DFT results

Te (C2/m) | PBE+D2 | volume 31 Å³ per atom; vs measured: Te (P3121): volume = 34.00 Å³/atom (diffraction)
InGaP2 (P3m1), under uniaxial strain of -0.8% in the [0001] direction | GFN1-xTB (tight binding) | volume 24 Å³ per atom
PdNi (Pmmn), ferromagnetic (010) planes stacked antiferromagnetically | DFT-PBE | volume 13 Å³ per atom
HfSi2CGe2 (Imm2) | PET-OMat-S (machine-learned potential) | volume 19 Å³ per atom
GeSi9 (I-4) | GFN1-xTB (tight binding) | volume 22 Å³ per atom
PtS2 (P-3m1), -1% biaxial strain in the (0001) plane | PBE+D3(BJ) | volume 17 Å³ per atom; vs measured: unstrained PtS2 (P-3m1): volume = 18.26 Å³/atom (diffraction)
Ba2TiPbO6 (P4/mmm), at p = 5 GPa | SevenNet-0 (machine-learned potential) | volume 14 Å³ per atom
MgAl2 (Fd-3m), +0.75% (001) biaxial strain | DFT-PBEsol | volume 19 Å³ per atom
Ba2InNbO6 (P4/mmm), +0.5% (001) biaxial strain | DFT-PBE | volume 15 Å³ per atom
Ga3AlSb4 (Pmm2) | PET-MAD-S 1.6+D3(BJ) (machine-learned potential) | volume 29 Å³ per atom
zinc-blende AlP, at p = 6 GPa | PET-MAD-S 1.6 (machine-learned potential) | volume 19 Å³ per atom
HfRuP (P-62m), -2% (11-20) biaxial strain | DFT-PBEsol | volume 14 Å³ per atom
HfZrS4 (P-3m1) | MACE-MPA-0+D3(BJ) (machine-learned potential) | volume 22 Å³ per atom
MgSc2S4 thiospinel | WC | volume 21 Å³ per atom; vs measured: volume = 21.43 Å³/atom (diffraction)
W3VS7Se (P3m1) | rev-vdW-DF2 | volume 18 Å³ per atom
ScInN2 (R-3m) | PET-OMAD-S (machine-learned potential) | volume 12 Å³ per atom
NbWAl (P-6m2) | DFT (r2SCAN) | volume 17 Å³ per atom
Sn3Ge2Si (Imm2) | DFT-PBEsol | volume 28 Å³ per atom
InSc4N5 (I4/m) | DFT-PBEsol | volume 11 Å³ per atom
H2PbCo2As2O10 (C2/m) | DFT-PBE | volume 11 Å³ per atom
ZrTiS4 (I-4m2) | PW91 | volume 23 Å³ per atom
AlB3N3P (Pmm2) | PBE+D3(BJ) | volume 11 Å³ per atom
SbB3P4 (R3m), at p = 3 GPa | GFN1-xTB (tight binding) | volume 14 Å³ per atom
Heusler CrFe2Al | PET-OMat-S (machine-learned potential) | volume 11 Å³ per atom
vacancy-ordered double perovskite Cs2TiCl6, at p = 6 GPa | PET-OMat-S+D3(BJ) (machine-learned potential) | volume 24 Å³ per atom; vs measured: Cs2TiCl6 (Fm-3m) at ambient pressure: volume = 29.64 Å³/atom (diffraction)
Mg2TiSn3O10 (Cm), +1.5% (001) biaxial strain | MACE-MPA-0 (machine-learned potential) | volume 13 Å³ per atom
PdInSn2 (P-3m1), -1.2% (10-10) biaxial strain | DFT-PBEsol | volume 23 Å³ per atom
CuGaSi (F-43m) | DFT-PBE | volume 17 Å³ per atom
Pt (Fm-3m) | GFN1-xTB (tight binding) | volume 17 Å³ per atom; vs measured: volume = 15.08 Å³/atom (diffraction)
Sr2MnFeO6 (Fm-3m), at p = 7.5 GPa | SevenNet-l3i5 (machine-learned potential) | volume 11 Å³ per atom
Ce4AuCdCu2 (Pmmm) | SevenNet-0 (machine-learned potential) | volume 23 Å³ per atom
CdIn2GeO6 (P-6m2), at p = 4 GPa | DFT-PBE | volume 13 Å³ per atom